We ran r2SCAN meta-GGA on Ac$_2$CuO$_4$ (space group I4/mmm, no. 139) and found that its volume is 15.8 Å³/atom.
When Cs$_2$MgSnS$_4$ (space group I$\bar{4}$, no. 82) is calculated with r2SCAN+rVV10, the volume is 31.0 Å³/atom.
We ran r2SCAN meta-GGA on MgPd$_6$Bi (space group P4/mmm, no. 123) and found that its volume is 16.2 Å³/atom.
We ran r2SCAN meta-GGA on RbCoUN$_3$ (space group P2$_1$/m, no. 11) and found that its volume is 17.8 Å³/atom.
When Hf$_5$NbRu$_4$ (space group P4/mmm, no. 123) is calculated with r2SCAN meta-GGA, the volume is 17.5 Å³/atom.
We ran r2SCAN+rVV10 on SrHfSb$_2$ (space group R3m, no. 160) and found that its volume is 30.0 Å³/atom.
We ran r2SCAN+rVV10 on C$_{12}$H$_{13}$NO$_3$ (space group P2$_1$, no. 4) and found that its volume is 8.8 Å³/atom.
We ran r2SCAN meta-GGA on TiIr$_6$Zn$_5$ (space group Immm, no. 71) and found that its volume is 13.7 Å³/atom.
We ran r2SCAN meta-GGA on Cd$_2$ScSbO$_6$ (space group R3, no. 146) and found that its volume is 12.2 Å³/atom.
When Ca6Au2Ga (space group Fmmm) is calculated with r2SCAN meta-GGA, the volume is 29.8 Å³/atom.
When Ni$_2$RhPd (space group I4/mmm, no. 139) is calculated with r2SCAN meta-GGA, the volume is 12.7 Å³/atom.
We ran r2SCAN meta-GGA on CaRh$_2$Cu$_4$ (space group I4/mmm, no. 139) and found that its volume is 14.6 Å³/atom.
We ran r2SCAN meta-GGA on Ti$_4$Co$_4$Si$_7$ (space group I4/mmm, no. 139) and found that its volume is 12.6 Å³/atom.
We ran r2SCAN+rVV10 on La6AlSb2 (space group P-62m) and found that its volume is 33.4 Å³/atom.
We ran r2SCAN+rVV10 on TlAuBr3 (space group Cmc21) and found that its volume is 31.5 Å³/atom.
When Sr$_2$Mg$_2$Al$_{15}$ (space group R$\bar{3}$m, no. 166) is calculated with r2SCAN meta-GGA, the volume is 19.4 Å³/atom.
When Li3AuO2 (space group P42/mnm) is calculated with r2SCAN meta-GGA, the volume is 11.9 Å³/atom.
We ran r2SCAN meta-GGA on CaLa$_4$Cu$_6$S$_{10}$ (space group P$\bar{1}$, no. 2) and found that its volume is 19.9 Å³/atom.
When Zr9Pt11 (I4/m) is measured, the volume is 18.26 Å³/atom (diffraction). We ran r2SCAN meta-GGA on Zr$_9$Pt$_{11}$ (space group I4/m, no. 87) and found that its volume is 18.5 Å³/atom.
We ran r2SCAN meta-GGA on NiPt$_5$ (space group Cmmm, no. 65) and found that its volume is 14.9 Å³/atom.
We ran r2SCAN meta-GGA on Mg$_3$PtIn (space group C2/m, no. 12) and found that its volume is 20.4 Å³/atom.
We ran r2SCAN meta-GGA on BaGaAlO4 (space group C2) and found that its volume is 15.3 Å³/atom.
We ran r2SCAN meta-GGA on ScPd$_3$In$_2$ (space group P4/mmm, no. 123) and found that its volume is 17.6 Å³/atom.
We ran r2SCAN+rVV10 on La6SnP4 (space group Cmcm) and found that its volume is 30.1 Å³/atom.
When Rb$_3$Sr$_2$NpO$_6$ (space group C2/m, no. 12) is calculated with r2SCAN+U, the volume is 18.7 Å³/atom.
We ran r2SCAN meta-GGA on KYO$_2$ (space group P6$_3$/mmc, no. 194) and found that its volume is 16.0 Å³/atom.
When NaEuCoH$_6$ (space group F$\bar{4}$3m, no. 216) is calculated with r2SCAN meta-GGA, the volume is 9.9 Å³/atom.
We ran r2SCAN+rVV10 on C$_{12}$H$_{12}$AgNO$_3$S (space group P2$_1$, no. 4) and found that its volume is 9.7 Å³/atom.
We ran r2SCAN meta-GGA on Li$_3$Au$_4$Al (space group I4/mmm, no. 139) and found that its volume is 14.9 Å³/atom.
We ran r2SCAN meta-GGA on Ni$_6$BP$_2$ (space group P$\bar{6}$2m, no. 189) and found that its volume is 10.0 Å³/atom.
Experiment gives (NH4)2Mn3(P2O7)2·2H2O (P21/c) a volume of 9.97 Å³/atom (293 K, diffraction). When (NH4)2Mn3(P2O7)2·2H2O (space group P21/c) is calculated with r2SCAN+U+rVV10, the volume is 9.7 Å³/atom.
When K$_2$AuVSe$_4$ (space group Fddd, no. 70) is calculated with r2SCAN+rVV10, the volume is 27.6 Å³/atom.